Computed values

1. Bi1 Li1 Se2 (space group No. 166): PBEsol bulk modulus B 42 GPa
2. Mg1 Si1 Sr1 (space group No. 187): PBEsol lowest zone-center optical phonon frequency (negative if imaginary) 95.23 cm^-1
3. defect chalcopyrite HgGa2S4: PET-OMAD-S (machine-learned potential) atomic volume 22.2 Å3/atom; vs experiment: volume = 22.21 Å³/atom (diffraction)
4. Al2 B1 Sb3 (space group No. 119): PBEsol lowest zone-center optical phonon frequency (negative if imaginary) 52.90 cm^-1
5. ordered ZnS0.5Se0.5 (space group No. 156), (0001) biaxial strain, ε = +1.6%: mBJ calculated energy band gap 3.11 eV
6. fcc Ir, at 5 gigapascals: optB88-vdW electronic density of states near the Fermi level (within about 0.2 eV) 0.936 states/eV per atom, mean carrier speed at the Fermi energy 7.791 10⁵ m/s
7. Cl1 O3 Rb1 (space group No. 160), fixed RbO3Br cell: r2SCAN stiffness matrix element C33 19.87 GPa, stiffness matrix element C44 11.38 GPa, Voigt-Reuss-Hill Poisson ratio ν_VRH 0.249, polycrystalline longitudinal sound velocity 3.090 km s⁻¹, transverse elastic wave velocity in the polycrystal 1.787 km s⁻¹, elastic Debye temperature θD 226.0 K
8. Au1 Hf2 (space group No. 139): PBEsol density ρ 15.54 g/cc, average nearest-neighbour interatomic distance 2.935 angstrom, unit-cell parameter a 3.207 angstrom, cell length c 11.51 angstrom, mean bond length between the Au site and its 12 nearest neighbours 3.026 angstrom; vs experiment: a = 3.231, c = 11.606 Å (C11b)